Ca4Si3O9(OH)2 (Ama2): theory against experiment

### Volume
| source | value | notes |
|---|---|---|
| measured | 12.09 Å³/atom | 296 K, diffraction |
| DFT-r2SCAN | 12.08 Å³/atom | calculated |